First-principles data

monoclinic LiO (C2/m, no. 12), P = 1.5 GPa
functional: GGA-PBEsol
remark: without LO-TO splitting
highest-frequency Γ mode without LO–TO splitting: 888 1/cm
experiment: LiO (P63/mmc) at ambient pressure: highest zone-centre phonon = 790 cm⁻¹ (powder, Raman)